Computed values

compound & symmetry & system & theory & remark & result & measured \\
\hline
HfGe2SiO8 & Pmmm & +0.5% uniaxial strain along [001] & SevenNet-0 (machine-learned potential) & - & E(ε) − E(0) 0.326 meV per atom; axial stress under uniaxial loading (tensile positive) 2.066 GPa & - \\
rhombohedral Sr$_2$OSe & R-3m & keeping the Sr$_2$OTe lattice & GW (G0W0 from PBE) & - & calculated direct gap E$_g$,dir 3.015 eV & - \\
cubic TiPb$_2$TaO$_6$ & Fm-3m & - & DFT-r2SCAN & - & formation energy per atom -2.45 eV per atom & - \\
monoclinic MnCoNi$_6$ & C2/m & (001) biaxial strain, ε = -1% & DFT-PBE & - & atomic volume 11.0 Å^3/atom & - \\
cubic PbTiO$_3$ & Pm-3m & keeping the PbSnO$_3$ lattice & HSEsol & - & calculated direct gap E$_g$,dir 2.807 eV & - \\
fluorite-type ScH$_2$ & - & - & DFT-PBEsol & - & formation energy per atom -0.76 eV per atom & formation enthalpy -200 kJ/mol \\
orthorhombic Ba$_2$SrTi$_3$O$_9$ & Pmm2 & - & DFT-PBE & without LO-TO splitting & highest phonon wavenumber at q = 0 (without LO–TO splitting) 711 cm-1 & - \\
rhombohedral AlBAs$_2$ & R3m & keeping the AlBP$_2$ lattice & DFT-PBEsol & - & softest optical mode frequency at q = 0 (negative if unstable) 55.35 cm-1 & - \\
rhombohedral Hf$_2$VWMn$_4$ & R-3m & - & revPBE & doubtful: it includes the strain energy of another functional's geometry & formation energy per atom -0.05 eV per atom & - \\
paraelectric LiNbO$_3$ & - & (0001) biaxial strain, ε = -1% & HSE06@PBE & - & calculated band gap 4.47 eV & unstrained LiNbO3 (R3c): optical gap 3.8 eV (single crystal, onset of fundamental absorption, approximate) \\
Mg2TiGeO6 & R3 & +0.5% biaxial strain in the (0001) plane & rigid-ion Morse (force field) & - & atomic volume 10.3 Å^3/atom & - \\
Ba2In2O5 & Ima2 & -1% uniaxial strain along [100] & WC & doubtful & hole effective mass (harmonic mean over directions) 0.758 mₑ & - \\
MnFe3 & P4/mmm & - & DFT-PBE & doubtful: it includes the strain energy of another functional's geometry & structural energy difference relative to the Cmmm form 4.35 meV per atom & - \\
trigonal ReMoS$_2$Se$_2$ & P3m1 & - & PBE+D3(BJ) & - & formation energy per atom -0.55 eV per atom & - \\
Cu2CdHfO4 & P-3m1 & - & MACE-MPA-0 (machine-learned potential) & - & formation energy per atom -1.57 eV per atom & - \\
Zn2SeTe & P3m1 & - & DFT-PBE & - & atomic volume 26.6 Å^3/atom & - \\
orthorhombic VWO$_5$ & Pmm2 & (001) biaxial strain, ε = +3% & DFT-PBE & - & longest V–X distance (X = first-shell neighbor) 1.800 Å; lattice strain Δd/d$_0$ of the (001) planes -0.717 % & - \\
rhombohedral Ga$_2$TeSe & R3m & under 2 GPa & HSE06@PBE & - & calculated direct gap E$_g$,dir 0.782 eV & GaTe0.5Se0.5 (alloy, monoclinic, C2/m): band gap 1.8 eV (nanostructure, photoluminescence) \\
lithium niobite (LiNbO$_2$) & - & (0001) biaxial strain, ε = +3% & DFT-PBEsol & - & softest optical mode frequency at q = 0 (negative if unstable) 65.37 cm-1 & - \\
NbReS4 & - & sheet, +2.4% biaxial strain in its plane & DFT-PBE & - & VBM depth below vacuum 5.57 eV & - \\
monoclinic WMo$_4$As$_4$P & Cm & (001) biaxial strain, ε = +1.6% & DFT (LDA) & - & atomic volume 15.8 Å^3/atom & - \\
cubic SrTiO3 & Pm-3m & at 8 GPa & DFT-PBE & - & static ε$_r$ 784.7 & SrTiO3 (Pm-3m) at ambient pressure: static permittivity 310 (293 K) \\
tetragonal InGa$_3$P$_4$ & P-4m2 & - & DFT-PBEsol & - & atomic volume 21.3 Å^3/atom & - \\
Cu2CdSnTe4 & I-42m & +2.4% biaxial strain in the (001) plane & DFT-HSE06 & - & calculated band gap 0.59 eV & - \\
tetragonal PbCd$_4$S$_4$Se & I-4m2 & (100) biaxial strain, ε = -3% & PBE+D3 & - & calculated band gap 1.03 eV & - \\
hexagonal HfTi$_3$AlN$_3$ & P-6m2 & uniaxial strain ε = +2% along [11-20] & DFT-PBEsol & - & ⟨ε$_⊥$⟩ -0.436 % & - \\
trigonal Ag$_3$IBr$_2$ & P-3m1 & - & DFT-r2SCAN & - & elastic tensor component C$_{13}$ 36.65 GPa; elastic tensor component C$_{33}$ 52.57 GPa; elastic tensor component C$_{44}$ 12.52 GPa & - \\
Mg4HfSnO8 & P2/m & - & SevenNet-l3i5 (machine-learned potential) & - & VRH shear modulus G 70.37 GPa; Young's modulus E in the Hill approximation 179.0 GPa; isotropic Poisson ratio (VRH) 0.272; polycrystalline longitudinal sound velocity 6.472 km s⁻¹; polycrystalline shear wave velocity 3.623 km s⁻¹; Debye temperature (elastic) 531.0 K & - \\
monoclinic LuAg$_2$RuO$_4$ & C2/m & - & WC & - & net magnetic moment μ 0.11 μ_B/atom & - \\
trigonal CdZnSe$_2$ & P3m1 & keeping the CdZnS$_2$ lattice & GLLB-SC & - & electron effective mass m* 0.13 mₑ & - \\
BaFe2HfO6 & R3 & - & DFT-r2SCAN & - & net magnetic moment μ 0.00 μ_B/atom & - \\
hexagonal Ca$_2$PH & P-6m2 & under 6 GPa & PBEsol+SOC & - & calculated direct gap E$_g$,dir 1.738 eV & - \\